We ran DFT-r2SCAN on KO$_3$Br (R3m) and found that its a-axis lattice constant is 5.957 Å, its density is 3.303 g/cm^3, its average distance from each atom to its closest neighbor is 1.915 Å, its shortest K–X distance (X in the first shell) is 2.882 Å and its longest K bond length in the first coordination shell is 3.041 Å. Experiment gives it a = 6.02, c = 8.16 Å (G0_7 type) and a density of 3270 kg/m³, or 3.27 g/cm³ (291 K). We ran SevenNet-l3i5 (machine-learned potential) on CdZn$_2$O$_3$ (I4/mmm) and found that its enthalpy of formation is -1.13 eV per atom. We ran r2SCAN+D3(BJ) on Al$_4$PAs$_3$ (I-42m) and found that its mean atomic volume is 22.0 A^3/atom. We ran DFT (LDA) on Mg$_4$RhAu$_3$ (Im-3m) and found that its mean atomic volume is 16.0 A^3/atom. When T2-MgAl2C2 (P-3m1) (-3% uniaxial strain along [11-20]) is calculated with PET-OMat-S (machine-learned potential), the Tr(κ$_L$)/3 at room temperature is 17.58 W/m-K, the lattice contribution to the thermal conductivity normal to the c axis at room temperature is 19.67 W/m-K, the lattice thermal conductivity parallel to c (300 K) is 13.40 W/m-K and the average lattice thermal conductivity of the isotopically pure crystal at room temperature is 18.08 W/m-K. When CrPb2 (P6222) is calculated with DFT-PBE, the DOS near E$_F$ (about ±0.2 eV) is 0.581 states/eV per atom, the spin polarisation near the Fermi level is -0.90 % and the highest spin magnetic moment among all atomic sites is 4.012 μ_B. When elpasolite Cs$_2$NaYCl$_6$ is calculated with DFT (LDA), the mean atomic volume is 28.2 A^3/atom. As measured, it has a volume of 30.97 Å³/atom (diffraction). We ran DFT-PBEsol on LaB$_6$ (Pm-3m) (biaxial ε$_∥$ = -1.6%, (001) plane) and found that its intrinsic resistivity at 300 K is 6.0 uOhm cm. In experiments on unstrained LaB6 (CaB6-type cubic, Pm-3m), the resistivity is 8.9 μΩ cm (300 K, resistivity).